DFT results

compound & space group & system & method & vacuum work function [eV] & expt. \\
\hline
PrNiGe3 & Cmmm & (100) surface, no spin & DFT (r2SCAN) & 4.05 & - \\
orthorhombic LaPtSi2(150) slab & Cmcm & - & DFT (r2SCAN) & 3.83 & - \\
hexagonal SrPdAs(0001) slab & P63/mmc & - & DFT (r2SCAN) & 1.46 & - \\
B2 HfRh(210) slab & - & - & r2SCAN+rVV10 & 3.91 & - \\
tetragonal Ho5Tl3(310) slab & I4/mcm & - & DFT (r2SCAN) & 3.55 & - \\
tetragonal Fe3Ni4Al(112) slab & I4/mmm & - & DFT (r2SCAN) & 4.43 & - \\
Zr5Sn3B & P63/mcm & (0001) surface & DFT (r2SCAN) & 3.35 & - \\
LaMg5Zn2 & Immm & (121) surface & DFT (r2SCAN) & 3.68 & - \\
hexagonal Ni2Si3(20-25) slab & P63/mmc & no spin & DFT (r2SCAN) & 4.56 & - \\
monoclinic Ta2NiP(10-1) slab & P21/m & no spin & DFT (r2SCAN) & 4.58 & - \\
monoclinic Pd3Te4(20-1) slab & C2/m & - & RPBE & 4.67 & - \\
Ta3Ga2 & P4/mbm & (211) surface & DFT (r2SCAN) & 4.48 & - \\
hexagonal LaMgNi8B2(11-20) slab & P6/mmm & no spin & DFT (r2SCAN) & 3.93 & - \\
CsCl-type TiZn(110) slab & - & - & DFT (r2SCAN) & 4.41 & - \\
orthorhombic Y12Cu5Sb(100) slab & Immm & - & DFT (PBEsol) & 3.04 & - \\
tetragonal Pd9ZnSb2(111) slab & P4/mmm & - & DFT (r2SCAN) & 4.52 & - \\
Fe3Pd & Fm-3m & (110) surface & DFT (r2SCAN) & 4.65 & - \\
KPt3Ga2 & P6/mmm & (10-10) surface & DFT (r2SCAN) & 2.87 & - \\
TbAu2Al2 & P4/nmm & (100) surface & DFT (r2SCAN) & 4.30 & - \\
Sc3SnC & Pm-3m & (310) surface & DFT (r2SCAN) & 3.11 & - \\
Ta2Cr2C3 & R-3m & (10-14) surface & DFT (r2SCAN) & 3.76 & - \\
monoclinic Hf5Sn2(112) slab & C2/m & - & DFT (r2SCAN) & 4.13 & - \\
tetragonal ZrTiPd(001) slab & P4/nmm & - & r2SCAN+rVV10 & 4.31 & - \\
2H-NbSe2 & P63/mmc & (0001) surface & r2SCAN+rVV10 & 5.64 & NbSe2 (P63/mmc): work function 5.9 eV \\